Compound & Symmetry & Case & experiment & Theory & Remark & Result \\
\hline
SnBiSbS4 & I-4m2 & - & - & AM05 & - & calculated band gap 0.00 eV \\
cassiterite (SnO2) & - & (001) in-plane biaxial strain of +3.6% & unstrained SnO2 (P42/mnm): volume 11.91 Å³/atom (diffraction) & DFT (PBEsol) & - & volume 12.8 Å³ per atom \\
L10 AuCu & P4/mmm & +1% biaxial strain in the (001) plane & - & EAM (force field) & without LO-TO splitting & top optical phonon 213 cm⁻¹ \\
KAlTe2 & P3m1 & - & - & SevenNet-0 (machine-learned potential) & - & energy of formation -0.62 eV per atom \\